Calculated properties

crystal & symmetry & measured & functional & calculated E$_g$ (direct) [eV] \\
\hline
magnesium thioaluminate & Fd$\bar{3}$m, #227 & MgAl2S4 (Pnma): band gap 4.33 eV (single crystal, 13 K, optical absorption) & PBEsol & 2.454 \\
CaO$_6$PbZr$_2$ & Cmmm, #65 & - & HSEsol & 4.093 \\